First-principles data

At the HSE06, on the structure from r2SCAN level, ScMoO4 in Pbcn shows an electronic permittivity of 6.34. At the Boltzmann transport at a constant relaxation time (r2SCAN's bands fitted to HSE06's, with spin-orbit coupling) level, chalcopyrite AgGaSe$_2$ in I$\bar{4}$2d (temperature: 900, bands: hse06, doping: 19) shows a Seebeck coefficient with 10¹⁹ holes per cm³ at 900 K from the bands alone of 484 μV/K, a conductivity mass with 10¹⁹ holes per cm³ at 900 K of 1.00 mₑ, a complexity factor with 10¹⁹ holes per cm³ at 900 K of 1.7, a peak power factor with holes at 900 K for 10 fs of 41.8 μW/(cm K²), a peak power factor with holes at 900 K for 10 fs along the best axis of 42.8 μW/(cm K²) and a ratio of the best axis's peak power factor with holes at 900 K to the worst axis's at that doping of 1.1. According to HSE06, on the structure from r2SCAN+U, Li$_4$Al$_3$Cr$_3$Sb$_2$O$_{16}$ in Cm has an electronic permittivity of 3.61. According to r2SCAN+rVV10, Mg$_2$CdS$_3$ in P$\bar{3}$m1 has a formation energy of -1.37 eV/atom. At the DFT (r2SCAN) level, La$_7$Pt$_3$ in P6$_3$mc shows a computed band gap of 0.00 eV. According to DFT-PBEsol, rock-salt ZrN in Fm-3m has a bulk modulus of 270 GPa. As measured, it has a bulk modulus of 248 GPa. According to Boltzmann equation in r2SCAN+rVV10, ordered Mg$_{0.75}$Cd$_{0.25}$Se in P$\bar{4}$3m has a share of the lattice thermal conductivity that is tunnelling between modes at 300 K by the Boltzmann equation in r2SCAN of 2.00 %, a ratio of the best direction's lattice thermal conductivity to the worst's at 300 K by the Boltzmann equation in r2SCAN of 1.00, a lattice thermal conductivity in r2SCAN with dispersion forces at 300 K in the worst direction of 8.50 W/(m K), a mean width of the phonons, as a share of their frequency, at 300 K by the Boltzmann equation in r2SCAN of 0.80 % and a mean lattice thermal conductivity at 300 K by the Boltzmann equation in r2SCAN of 8.50 W/(m K). At the Boltzmann equation in r2SCAN level, zircon-type LuVO$_4$ in I4$_1$/amd shows a ratio of the best direction's lattice thermal conductivity to the worst's at 300 K by the Boltzmann equation in r2SCAN of 1.21, a lattice thermal conductivity in its worst direction at 300 K by the Boltzmann equation in r2SCAN of 6.44 W/(m K), a mean width of the phonons, as a share of their frequency, in r2SCAN at 300 K of 2.3 % and a mean lattice thermal conductivity at 300 K by the Boltzmann equation in r2SCAN of 6.88 W/(m K). Measurements on it find a thermal conductivity of 7.5 W/(m K) (single crystal, along a, undoped, approximate literature average). At the DFT (r2SCAN) level, LaHfSbO6 in P312 shows an electronic permittivity of 3.81, a lowest optical vibration at Γ of 98 cm⁻¹, a highest vibration at Γ, with the longitudinal shift of 683 cm⁻¹, a mean frequency of the polar vibrations of 158 cm⁻¹ and a least principal static permittivity of 15.6. According to hybrid DFT (HSE06), ordered In$_{0.5}$Al$_{0.5}$Se in I4/mcm (temperature: 300) has a share of the heat-carrying phonons' scattering that is by four-phonon collisions at 300 K by the Boltzmann equation in HSE06 of 27.6 % and a free path beyond which half of the heat is carried at 300 K by the Boltzmann equation in HSE06 of 4.7 nm. According to Boltzmann equation in the hybrid HSE06, Sr$_2$GaTaO$_6$ in I4/m (temperature: 300) has a mean lattice thermal conductivity at 300 K by the Boltzmann equation in HSE06 of 4.05 W/(m K), a lattice thermal conductivity in its worst direction at 300 K by the Boltzmann equation in HSE06 of 3.75 W/(m K), a ratio of the best direction's lattice thermal conductivity to the worst's at 300 K by the Boltzmann equation in HSE06 of 1.24, a mean width of the phonons, as a share of their frequency, at 300 K by the Boltzmann equation in HSE06 of 3.36 % and a share of the lattice thermal conductivity that is tunnelling between modes at 300 K by the Boltzmann equation in HSE06 of 13.94 %. According to r2SCAN+rVV10, NbBr4 in C2/m has a net magnetic moment of 0.00 μB/atom. According to r2SCAN+rVV10, from the optical spectrum, Y2BiO2 in I4/mmm has a plasma energy of the free electrons of 4.85 eV. At the r2SCAN+DMFT at 600 K with a fixed double counting, paramagnetic, with an assumed rate for phonons level, KMnTe$_2$ in I$\bar{4}$m2 shows a resistivity at 600 K by DMFT of 365 μΩ cm and a Seebeck coefficient at 600 K by DMFT of 17.5 μV/K. At the r2SCAN, for the best-conducting or the mean polarisation level, La2Rh2Sn in C2/c (remark: above a zero of ε1 at 1.93 eV that is too damped to count) shows an energy of the lowest plasmon for the best-conducting or the mean polarisation of 11.81 eV. At the r2SCAN+U+rVV10 level, Na3MoO4 in Pmn21 shows a shear modulus of 18 GPa and a Young's modulus of 48 GPa. At the Boltzmann equation in PET-MAD, on a structure that the potential relaxed and DFT didn't level, CuAlTe$_2$ in I$\bar{4}$2d (temperature: 300) shows a mean lattice thermal conductivity at 300 K by the Boltzmann equation in a learned potential of 10.54 W/(m K), a lattice thermal conductivity in its best direction at 300 K by the Boltzmann equation in a learned potential of 10.73 W/(m K), a lattice thermal conductivity in its worst direction at 300 K by the Boltzmann equation in a learned potential of 10.16 W/(m K), a ratio of the best direction's lattice thermal conductivity to the worst's at 300 K by the Boltzmann equation in a learned potential of 1.06, a mean lattice thermal conductivity with one isotope of each element at 300 K by the Boltzmann equation in a learned potential of 10.77 W/(m K) and a mean width of the phonons, as a share of their frequency, at 300 K by the Boltzmann equation in a learned potential of 0.95 %. As measured, it has a thermal conductivity of 0.032 W/(cm K) (chalcopyrite). According to Boltzmann equation in the hybrid HSE06, CaCu$_2$O$_4$ in I4$_1$/a has a share of the lattice thermal conductivity that is tunnelling between modes at 300 K by the Boltzmann equation in HSE06 of 2.40 %, a ratio of the best direction's lattice thermal conductivity to the worst's at 300 K by the Boltzmann equation in HSE06 of 1.46, a lattice thermal conductivity in its worst direction at 300 K by the Boltzmann equation in HSE06 of 12.80 W/(m K), a mean width of the phonons, as a share of their frequency, at 300 K by the Boltzmann equation in HSE06 of 1.03 % and a mean lattice thermal conductivity in HSE06 at 300 K of 14.75 W/(m K). At the DFT (r2SCAN) level, Sr$_3$Al$_2$O$_6$ in R$\bar{3}$m shows a net magnetic moment of 0.00 μB/atom. At the DFT (r2SCAN) level, ScRhH$_3$ in Pm$\bar{3}$m shows a formation energy of -0.53 eV/atom. At the phonons alone in PBEsol, at 300 K level, Tb$_2$PtAl$_4$Ge$_2$ in I4/mmm shows a mean free path of electrons at 300 K of 7.7 nm. At the DFT (r2SCAN) level, Cu7Al in Fm-3m shows a formation energy of -0.09 eV/atom. According to r2SCAN, of the electrons alone, at long wavelengths, Tb$_2$Sn$_2$O$_7$ in Fd$\bar{3}$m has a birefringence of 0.000 and a refractive index of 2.013. At the DFT (r2SCAN) level, Ho$_2$C$_2$Te in C2/m (temperature: 300, grain: 1) shows a share of the heat-carrying phonons' scattering that is by four-phonon collisions at 300 K by the Boltzmann equation in r2SCAN of 13.9 % and a free path beyond which half of the heat is carried at 300 K by the Boltzmann equation in r2SCAN of 22.2 nm. According to r2SCAN+U, GaVO$_3$ in P6$_3$/mmc has a density of 5.40 g/cm³ and an energy above competing phases of 63 meV/atom. At the DFT (r2SCAN) level, Zr$_4$CuP in P4/mcc shows a net magnetic moment of 0.00 μB/atom. At the HSEsol level, LaLuO3 in Pnma shows a computed least direct gap of 6.38 eV, a density of 8.40 g/cm³ and an energy above competing phases of -3 meV/atom. In experiments on it, the optical gap is 5.6 eV (perovskite). According to rev-vdW-DF2, Li$_5$NCl$_2$ in R$\bar{3}$m has a computed band gap of 2.07 eV. According to r2SCAN+rVV10, ThNF in R$\bar{3}$m has a formation energy of -3.18 eV/atom. At the DFT (r2SCAN) level, ScTi$_2$Al$_5$ in I4/mmm shows a density of 3.44 g/cm³, an energy above competing phases of 22 meV/atom, a cohesive energy of 4.38 eV/atom and a states at Fermi level of 0.54 per eV per atom. At the Boltzmann equation in r2SCAN+U level, PbVO3 in P4mm shows a share of the lattice thermal conductivity that is tunnelling between modes at 300 K by the Boltzmann equation in r2SCAN+U of 2.00 % and a mean width of the phonons, as a share of their frequency, at 300 K by the Boltzmann equation in r2SCAN+U of 1.80 %. According to a thermal average over PBEsol's bands (fitted to HSE06's), CdSc$_2$O$_4$ in Fd$\bar{3}$m has an electrons' conductivity mass on HSE06's bands of 0.407 mₑ.